With r2SCAN+rVV10, we obtain for Ac3Te2Se2 (I213, No. 199) a modulus of elasticity in shear of 21 GPa and a Young modulus of 56 GPa.
Calculations on Pb2ZrO4 (P42/mbc, No. 135) with a calculation of effective masses (r2SCAN on HSE06's structure, without spin-orbit coupling) yield an electron DOS mass of 0.58 m0, a DOS effective mass m_d* for holes of 3.19 m0, an avg. m_h* of 1.44 m0, a smallest splitting between the lowest and next conduction bands near the conduction band minimum of 0.56 eV, an electron effective mass in the lightest direction of 0.32 m0 and an electron effective mass in the heaviest direction of 0.81 m0.
With r2SCAN, we obtain for Hf4WC5 (P63/mmc, No. 194) a compression modulus of 274 GPa.
Calculations on Ca3N22 (Cmmm, No. 65) with r2SCAN (remark: with most of the surface rearranged) yield an area-weighted mean surface energy from the Wulff construction of 0.16 J m-2, a fraction of the Wulff shape covered by the predominant {hkl} family of 62 %, a flatness of the equilibrium crystal shape of 1.18, a particle elongation (Gibbs–Wulff construction) of 1.37 and an energy of formation for a particle 5 nanometres in size of -0.152 eV/atom.
With r2SCAN, we obtain for Fe3Ni4 (I4/mmm) a computed band gap E_g of 0.00 eV.
Calculations on schafarzikite-type ZnSb2O4 with r2SCAN+rVV10, with faces that a learned potential relaxed and DFT didn't yield an energy of formation of a 5 nm nanocrystal based on surface slabs optimised with an ML potential instead of DFT of -1.451 eV/atom.
Calculations on Ir2PbSn3Ge2 (P21, No. 4) with r2SCAN yield a computed band gap E_g of 0.00 eV.
Calculations on Cs2SnSe3 (C2/m) with HSE06 yield a computed band gap E_g of 2.80 eV.
With r2SCAN+rVV10, we obtain for CrB2O6 (I-42m, No. 121) a computed band gap E_g of 1.42 eV.
Calculations on (H3O)3(NO2)(NO3)4 (P63, No. 173) with r2SCAN+rVV10 yield a ΔE_f of -0.60 eV/atom.
Calculations on HfZr2N2 (R-3m, No. 166) with r2SCAN yield a compression modulus of 203 GPa.
Calculations on the (010) surface of CdZn4O5 (Pna21) with r2SCAN yield a surface energy of 1.08 J m-2.
With r2SCAN, we obtain for a V_Sr⁰ center in SrO3 (Aea2, No. 41) a ΔM_tot per vacancy of 0.00 μB.
With HSEsol, we obtain for Mg2ZnO3 (Immm, No. 71) a ΔE_f of -2.43 eV/atom.
Calculations on a BaHgS2(101) slab (Pmc21, No. 26) with r2SCAN+rVV10 yield a surface energy of 0.63 J m-2.
With r2SCAN+U+rVV10, we obtain for Cu3Mn2TaO6 (C2/m, No. 12) a compression modulus of 133 GPa.
Calculations on Hf2Ta2C3 (C2/m, No. 12) with r2SCAN yield a modulus of elasticity in shear of 157 GPa and a Young modulus of 384 GPa.
With evGW0, we obtain for Tl2CS3 (C2/c, No. 15) a computed band gap E_g of 2.66 eV.
Calculations on TcB3O8 (Pna21, No. 33) with r2SCAN+rVV10 yield a D_calc of 2.57 g/cm3 and a cohesive energy of the solid of 6.10 eV/atom.
With r2SCAN+rVV10, we obtain for InHf3S6 (R-3, No. 148) a volume of 25.8 Å3/atom.
Calculations on HfZr2S3 (P4/nmm, No. 129) with r2SCAN+rVV10 yield a total magnetic moment per atom of 0.00 μB per atom.
With r2SCAN, we obtain for KAg2Se2 (P4/mmm, No. 123) (NSP calculation) a ΔE_f of -0.53 eV/atom.
With r2SCAN, we obtain for wadeite-type Rb2TiSi3O9 a modulus of elasticity in shear of 56 GPa and a Young modulus of 135 GPa.
Calculations on Ga2O3 (P63/mmc, No. 194) with r2SCAN yield a ΔE_f of -2.00 eV/atom. As measured, Ga2O3 (C2/m) has a formation enthalpy of -1089 kJ/mol (298.15 K).
With r2SCAN+rVV10, we obtain for CO2 (Cmce) a volume of 13.5 Å3/atom. As measured, CO2 (Pa-3) has a volume of 14.82 Å³/atom (150 K, diffraction).
Calculations on KHf2S4 (Pnma) with r2SCAN yield a modulus of elasticity in shear of 42 GPa and a Young modulus of 105 GPa.
Calculations on Ca7SnGe12O32 (Cm, No. 8) with HSE06 yield a volume of 11.9 Å3/atom.
With r2SCAN, we obtain for a Ba6Ca2HgSe3O18(001) slab (Immm, No. 71) a surface energy of 0.87 J m-2.
Calculations on Mg6VO8 (Fm-3m, No. 225) with r2SCAN+U yield a compression modulus of 150 GPa.
Calculations on LiYMo6Se8 (P1, No. 1) with r2SCAN yield a ΔE_f of -0.90 eV/atom.
Calculations on BeGa4P4Se (Pmn21, No. 31) with r2SCAN yield a modulus of elasticity in shear of 56 GPa and a Young modulus of 138 GPa.
Calculations on the (001) surface of MgIn4As4Te (C2/m) with r2SCAN+rVV10 yield a surface energy of 0.42 J m-2.